Simulation summary

Within r2SCAN+D3(BJ), InTe in P-6m2 (remark: without LO-TO splitting) is found to have a highest zone-center phonon frequency of 206 cm⁻¹.

Within HISS, Mg2YPd2 in I4/mmm (on the lattice of Mg2YNi2) (remark: without LO-TO splitting) is found to have a highest zone-center phonon frequency of 374 cm⁻¹.

Within r²SCAN, GaAl4P2N3 in C2 is found to have a hole mass (harmonic mean over directions) of 1.644 m_e, a highest zone-centre vibration of the computed cell of 649.5 cm⁻¹ and an energy of mixing from GaAl4P5 and GaAl4N5 in the I-4 structure of 187.1 meV/atom.

Within DFT-LDA, tau-MnAl in P4/mmm (+1% uniaxial strain along [100]) is found to have a calculated band gap of 0.0 eV.

Within HSE06+D3, PNO2F6 in Cmmm (at 1 GPa) (remark: doubtful: two programs disagree under rVV10) is found to have a lattice constant b of 6.862 Å and a change in volume of -4.843 %.

Within GGA-PBEsol, Be2Cd2HgSe5 in R3m is found to have a volume of 24 Å³ per atom.

Within GGA-PBEsol, NbGa3 in I4/mmm (+1.6% uniaxial strain along [001]) is found to have a resistivity at 300 K of 25 μΩ cm.

CaYS2 in P63/mmc was studied in PET-OMAD-S (machine-learned potential), where its elastic constant C44 equals 48.30 GPa, its Poisson's ratio (Hill average) equals 0.284, its longitudinal speed of sound in a polycrystal equals 5.740 km/s, its transverse speed of sound in a polycrystal equals 3.153 km/s and its elastic Debye temperature equals 378.2 K.

A15 V3Ir in Pm-3n (+3.6% biaxial strain in the (111) plane, other dimensions held) was studied in mTASK, where its density of states within about 0.2 eV of the Fermi level equals 0.442 states/eV per atom.

SrPt3In2 in P6/mmm was studied in PET-MAD-S 1.6 (machine-learned potential), where its bulk modulus equals 111 GPa.

InAlGa2O6 in Cm was studied in DFT-LDA (remark: doubtful: it includes the strain energy of another functional's geometry), where its formation energy equals -2.3 eV per atom.

K2CaMgAs2 in P-4m2 was studied in PET-OMat-S (machine-learned potential), where its formation energy equals -0.8 eV per atom.

Within MACE-MPA-0 (machine-learned potential), CsMg4PAs2 in P4/mmm is found to have a shear modulus (Hill average) of 13.97 GPa, a Young's modulus (Hill average) of 34.30 GPa, an elastic constant C11 of 58.28 GPa, an elastic constant C12 of 13.22 GPa, an elastic constant C13 of 5.39 GPa and an elastic constant C33 of 33.35 GPa.

Experimentally, Bi2S3 (Pnma) has a band gap of 1.29 eV (powder, diffuse reflectance). Bi2S3 in P21/c was studied in HISS, where its calculated band gap equals 1.4 eV.

Within PET-MAD-S 1.6 (machine-learned potential), CdLa3O in Pm-3m is found to have a volume of 26 Å³ per atom.

ordered Si1.5Ge0.5C in I-4m2 (+3% biaxial strain in the (100) plane, other dimensions held) was studied in r²SCAN, where its mean distance to the nearest neighbour equals 2.031 Å, its shortest distance from Ge to its first shell of neighbours equals 2.336 Å and its longest distance from Ge to its first shell of neighbours equals 2.352 Å.

NiAg4Cu2 in I4/mmm was studied in vdW-DF-cx (remark: doubtful: it includes the strain energy of another functional's geometry), where its formation energy equals 0.3 eV per atom.

KBeSb in P63/mmc was studied in PET-OMAD-S+D3(BJ) (machine-learned potential), where its volume equals 25 Å³ per atom.

Within r²SCAN, ZnGa2GeN4 in I-42m (+3% biaxial strain in the (001) plane) is found to have a mean lattice thermal conductivity at 300 K of 65.36 W/(m K), a lattice thermal conductivity across the c axis at 300 K of 64.78 W/(m K), a lattice thermal conductivity along the c axis at 300 K of 66.52 W/(m K) and a mean lattice thermal conductivity at 300 K with a single isotope of each element of 70.65 W/(m K).

Within r²SCAN, Pb3SnO6 in R-3 (at 1.5 GPa) is found to have a volume of 14 Å³ per atom.

Within GGA-PBEsol, KHS in P21/m (+2.4% biaxial strain in the (001) plane) is found to have a calculated smallest direct gap of 3.113 eV.

Within GGA-PBEsol, Ni3Sn in P63/mmc (+1.2% uniaxial strain along [1-100]) is found to have a density of states within about 0.2 eV of the Fermi level of 0.597 states/eV per atom, an energy relative to the unstrained cell of 1.237 meV/atom and a uniaxial stress, positive in tension of 2.612 GPa.

Within r²SCAN, Zr3Sc3Ru2Pd4 in I4/mmm (-1.6% biaxial strain in the (110) plane) is found to have a lattice constant a of 4.600 Å, a lattice constant c of 19.78 Å, a density of 8.227 g/cm³, a mean distance to the nearest neighbour of 2.813 Å, a shortest distance from Sc to its first shell of neighbours of 2.801 Å and a longest distance from Sc to its first shell of neighbours of 3.345 Å.

Within AM05, ZnTa2O6 in P42/mnm is found to have a mean electronic relative permittivity of 5.660, a long-wavelength refractive index (mean over directions) of 2.379 and a birefringence (extraordinary less ordinary index) of 0.083.

SrNiSi2 in C2/m was studied in GGA-PBEsol, where its density of states within about 0.4 eV of the Fermi level equals 0.381 states/eV per atom.

Sc2HfO5 in Cmcm was studied in r²SCAN, where its hole mass (harmonic mean over directions) equals 1.617 m_e.

Within HSE, Cs2Sr2BiAs in P4mm is found to have a calculated band gap of 1.5 eV.

BaMg3Te4 in Pm-3m was studied in MACE-MPA-0 (machine-learned potential), where its volume equals 32 Å³ per atom.

ScAg4 in I4/m was studied in PET-OMat-S (machine-learned potential), where its highest zone-centre vibration of the computed cell equals 211.0 cm⁻¹.

SrLaN4 in C2 was studied in r²SCAN, where its electron-phonon coupling constant λ equals 0.424 and its electrons' mean free path at 300 K equals 5.670 nm.

BeZn5Se6 in P3m1 was studied in HSE, where its calculated band gap equals 2.6 eV.

BeMg3Te4 in Cm (-1% uniaxial strain along [010]) was studied in GGA-PBEsol, where its static dielectric constant equals 8.